| Compound | Symmetry | Theory | Atomic volume [Å³/atom] | lab value |
|---|---|---|---|---|
| orthorhombic BaNi2P4 | - | DFT-r2SCAN | 17.6 | - |
| norsethite barium magnesium carbonate | R-3c, #167 | DFT-r2SCAN | 12.2 | BaMg(CO3)2 (R32): volume = 12.21 Å³/atom (diffraction) |
| PbSO4 (lead(II) sulfate) | Pnma, #62 | r2SCAN+rVV10 | 14.3 | - |
| Sr3TiO5 | I4/mcm, #140 | DFT-r2SCAN | 15.1 | - |
| Ba2FeSbO6 | Fm-3m, #225 | r2SCAN+U | 13.3 | - |
| Sr6BiAl(BO3)6 | R-3 | DFT-r2SCAN | 12.3 | - |
| K2Se2O7 | C2/c | DFT-r2SCAN | 16.4 | - |
| Ac2NI2Cl | Ibam | r2SCAN+rVV10 | 30.4 | - |